We ran DFT-PBE on the TiGe2O6(001) surface [C2, monoclinic] (11.6 Å slab) and found that its computed minimum direct band gap is 3.540 eV.
We ran HSE06@PBE on In2TeSe [Cm] and found that its computed minimum direct band gap is 0.831 eV.
When the ordered Sc0.5In0.5N(11-20) surface [R-3m, rhombohedral] (8.1 Å slab) is calculated with DFT-PBEsol (remark: doubtful: the gap is so narrow that the bands may be crossed or inverted), the computed minimum direct band gap is 0.030 eV.
When the ordered Sn0.5Ge0.5O2(110) surface [I41md, tetragonal] (4.7 Å slab) is calculated with HSE06@PBE, the computed minimum direct band gap is 3.572 eV.
When the ordered Cd0.5Zn0.5Te(11-20) surface [R3m, rhombohedral] (4.4 Å slab) is calculated with PBE0@PBE, the computed minimum direct band gap is 3.623 eV.
We ran HSEsol on a sheet of W2Mo2Se7Te [Pm, monoclinic] (number of layers: 1) and found that its computed minimum direct band gap is 2.039 eV.
We ran r2SCAN+D3(BJ) on a sheet of Sn5ZnO6 [Pm, monoclinic] (2L) and found that its computed minimum direct band gap is 1.876 eV.
When the (110) surface of KH [Fm-3m] (11.9 Å film) is calculated with DFT-PBEsol, the computed minimum direct band gap is 2.975 eV.
We ran HSE06@PBE on the SnGeSeTe(11-20) surface [R3m, rhombohedral] (6.3 Å slab) and found that its computed minimum direct band gap is 0.960 eV.
When a sheet of 24H-CdI2 (number of layers: 1) is calculated with PBE0@PBE, the computed minimum direct band gap is 4.341 eV. In the lab, CdI2 (P63mc) shows a smallest direct gap of 3.8 eV (at an unstated temperature, by optical reflectivity, on a single crystal).
We ran PBE0+D3(BJ) on Y2ScInN4 [I-4m2, tetragonal] and found that its computed minimum direct band gap is 2.563 eV.
When a sheet of ordered In0.5Ga0.5Se [Pm, monoclinic] (number of layers: 1) is calculated with HSE06@PBE, the computed minimum direct band gap is 2.581 eV.